Computed values

formula; symmetry; theory; volume [Å³/atom]; lab value
Sr5Nb4O15; P-3c1; r²SCAN; 13.3; volume = 13.30 Å³/atom (293 K, diffraction)
YAu3; Pmmn; r²SCAN; 19.9; -